With PET-OMat-S (machine-learned potential), we obtain for TiAs2 (P6_422) a cell volume per atom of 17 A^3/atom.

With AM05, we obtain for SnPbC2Si8 (P1) (remark: doubtful: it includes the strain energy of another functional's geometry) a formation energy per atom of 0.3 eV per atom.

Calculations on Cs2Na2HgAs2 (R-3m) with PBEsol yield a formation energy per atom of -0.4 eV per atom.

With LAK, we obtain for Th2NPO (P3m1) a calculated bandgap energy of 1.9 eV.

Calculations on r-BN (under 3 GPa pressure) with rev-vdW-DF2 yield a lowest zone-center optical phonon frequency (negative if imaginary) of 724.3 cm⁻¹.

With HLE17, we obtain for NaBeAs (P-6m2) a hole eff. mass (directional harmonic avg.) of 0.645 m₀.

Calculations on Hg3GeSe4 (C2) with HSE06+D3(BJ) yield a bulk elastic modulus of 21 GPa.

Calculations on CdI2-type GeI2 (P-3m1) (under biaxial strain of +0.75% in the (0001) plane) with r2SCAN+rVV10 yield a ΔE vs. the undeformed cell of 0.637 meV per atom and a mean in-plane stress (negative in compression) of 0.374 GPa.

With HSE06, we obtain for ZrMo2CN2 (Imm2) a density of states within about 0.2 eV of the Fermi energy of 0.307 states/eV per atom.

Calculations on TiPtAu2 (P4/mmm) with PET-OMat-S (machine-learned potential) yield a formation energy per atom of -0.3 eV per atom.

With HSEsol, we obtain for Co2AgAl2 (C2/m) a magnetic moment per atom of 0.7 μB per atom.

Calculations on Zn2As2O7 (C2/m) (at 15 GPa) with PET-OMat-S (machine-learned potential) yield a cell volume per atom of 11 A^3/atom. When Zn2As2O7 (C2/c) at ambient pressure is measured, the volume is 12.13 Å³/atom (240 K, diffraction).

Calculations on Sc2GaN3 (Immm) (under biaxial strain of +2.4% in the (001) plane) with B3LYP yield a calculated minimum direct energy gap of 3.355 eV.

With r2SCAN, we obtain for Mg5CdZn4Sn2 (I4/mmm) (under biaxial strain of +0.8% in the (001) plane) a cell volume per atom of 20 A^3/atom.

With PET-OMAD-S (machine-learned potential), we obtain for Tl2Ga2AlN5 (R3m) a lowest zone-center optical phonon frequency (negative if imaginary) of 35.16 cm⁻¹.

With PBEsol, we obtain for Y2PtAu (P4/mmm) a bulk elastic modulus of 108 GPa.

With r2SCAN, we obtain for TaB2 (P63/mmc) (remark: without LO-TO splitting) a highest optical phonon frequency at Γ of 885 cm⁻¹.

Calculations on wurtzite CdTe (uniaxial [0001] strain of +0.5%) with CHGNet 0.3.0 (machine-learned potential) (remark: without LO-TO splitting) yield a highest optical phonon frequency at Γ of 104 cm⁻¹. In experiments on unstrained CdTe (F-43m), the highest zone-centre phonon is 141 cm⁻¹ (Raman scattering).

Calculations on Ta2Zr3 (Fmmm) (fixed Ta2Nb3 cell) with HSE06 yield a density of states within about 0.2 eV of the Fermi energy of 1.172 states/eV per atom.

Calculations on SrNiRuGe2 (I-4m2) with PBEsol yield a bulk resistivity at room temperature of 20 μΩ cm.

Calculations on full-Heusler TiCo2Ga (under biaxial strain of +4.5% in the (001) plane) with SevenNet-l3i5 (machine-learned potential) yield a ΔE vs. the undeformed cell of 15.29 meV per atom and a mean in-plane stress (negative in compression) of 5.463 GPa.

Calculations on Ag2Si (Immm) with PBEsol yield a transverse sound velocity vt of the polycrystalline aggregate of 1.608 km s⁻¹ and a ΘD (elastic) of 215.4 K.

Calculations on Ag2Tl (Cm) with PBEsol yield a density of states within about 0.2 eV of the Fermi energy of 0.371 states/eV per atom.

Calculations on LiInSe2 (I4_1/amd) with PBEsol yield a cell volume per atom of 21 A^3/atom.